Simulation summary

According to r2SCAN, Bi2S3 (bismuth trisulfide) (#114) has a cell volume per atom of 30.0 Å3/atom. When Bi2S3 (Pnma) is measured, the volume is 25.36 Å³/atom (diffraction).
According to HSE06+D3(BJ), F2O6P2Zr (#164) has an average electron effective mass of 1.05 mₑ.
At the HSE06 level, wurtzite magnesium selenide (#186) (-2.25% [11-20] uniaxial strain) shows a computed VBM–CBM gap of 3.65 eV. In the lab, unstrained MgSe (zinc blende, F-43m) shows a band gap of 4.05 eV (300 K).
According to PBEsol, Mn3Mo (#63) has a ρ of 9.067 g/cm³, a nearest-neighbor distance averaged over all atoms of 2.447 angstrom, a lattice parameter a of 5.706 angstrom, a b-axis lattice constant of 8.200 angstrom, a cell parameter along the c axis of 4.082 angstrom and a mean Mn-site bond distance (CN = 14) of 2.656 angstrom.
At the r2SCAN level, Mo3Nb2 (#12) shows a DOS within ~0.2 eV of EF of 0.553 states/eV per atom.
According to LDA, Al4AsN2Sb (#115) (lattice fixed to that of Ga4N2AsSb) has a computed VBM–CBM gap of 0.00 eV.
At the BEEF-vdW level, Li2S2SeSn (#36) shows a mh* (harmonic average over directions) of 0.776 mₑ.
According to PBEsol, Pt2PdNi3 (P2/m) has a mean Pt-site bond distance (CN = 12) of 2.623 angstrom.
According to PBEsol, BaFGeSc (#129) (lattice fixed to that of BaScSiF) has a bulk modulus of 45 GPa.
At the r2SCAN level, TiZr3SiGe (P-6m2) shows a formation energy per atom of -0.61 eV/atom.
At the PBEsol level, Bi2IS4Sc (#12) shows a formation energy per atom of -0.93 eV/atom.
According to PBEsol, BiLaO2 (#166) has a DOS within ~0.2 eV of EF of 0.149 states/eV per atom.